Simulation summary

We ran DFT-r2SCAN on CaPd7 (Fm-3m, cubic) and found that its magnetic moment per atom is 0.00 μ_B/atom.
We ran DFT-r2SCAN on Zn2TiON2 (P63mc, hexagonal) and found that its magnetic moment per atom is 0.00 μ_B/atom.
We ran DFT-r2SCAN on an interstitial phosphorus atom in Zr3Al3C (Fd-3m, cubic) (remark: with one C atom pushed out of its site) and found that its ΔV on adding one P atom is 16.7 Å^3.
When LaMgGa3O7 (Cmm2, orthorhombic) is calculated with an estimate of Ce³⁺'s light (r²SCAN+U ΔSCF and a learned potential's force constants, scaled to measurement), the estimated Ce³⁺ 5d–4f photoluminescence (PL) energy is 2.83 eV.
When chalcopyrite zinc tin phosphide(001) (I-42d, tetragonal) is calculated with DFT-r2SCAN, the γ_surf is 0.86 J/m2.
We ran r²SCAN+rVV10 on Sr5In2Bi6(100) (Pbam, orthorhombic) and found that its electron work function is 3.33 eV.
We ran DFT-HSE06 on CaAlSiN3 (P21) and found that its mean atomic volume is 11.7 Å3/atom.
When LaMnSi2 (Cmcm) is calculated with DFT-r2SCAN, the shear modulus is 62 GPa and the modulus of elasticity is 149 GPa.
When Cu2CdSiSe3S (Cm, monoclinic) is calculated with r²SCAN+rVV10, the magnetic moment per atom is 0.00 μ_B/atom.
When Cs2HgSiTe4 (I-42m, tetragonal) is calculated with r²SCAN+rVV10, the bulk modulus B_0 is 20 GPa.
We ran r²SCAN+rVV10 on a neutral cadmium vacancy in LiCd2GaTe4 (I-4, tetragonal) (at the Cd-rich extreme) and found that its defect formation enthalpy ΔH_f is 2.68 eV.
When Zr2TiSi2 (P4/mbm, tetragonal) is calculated with DFT-r2SCAN, the density is 5.35 g cm⁻³, the E_compound − E_competing phases is 21 meV per atom, the cohesive energy E_c is 5.98 eV atom⁻¹ and the density of states at the Fermi level is 0.39 per eV per atom.
When arsenic replacing indium in In2SnO5 (Pnma, orthorhombic) is calculated with a hydrogen-like model (on r²SCAN's band mass) (remark: a hydrogen-like estimate), the HSE06 donor ionization energy is 0.01 eV and the depth of the deepest CTL from the closest band edge (HSE06 hybrid functional) is 0.04 eV.
When AlGeTe3 (P-31m, trigonal) is calculated with DFT-HSE06, the calculated E_gap is 1.66 eV.
We ran DFT-r2SCAN on Nb16F (P4/mmm, tetragonal) (nonmagnetic calculation) and found that its mean atomic volume is 17.6 Å3/atom.
We ran r²SCAN+rVV10 on LiCe3Se4 (Pm-3m, cubic) (remark: the magnetic order is undecided) and found that its highest magnetic moment on any atom is 1.07 Bohr magnetons, its net magnetization is 0.19 T, its abs(P(E_F)) is 32 % and its energy gain of the FM state over the most stable alternative spin configuration is 34 meV per magnetic atom.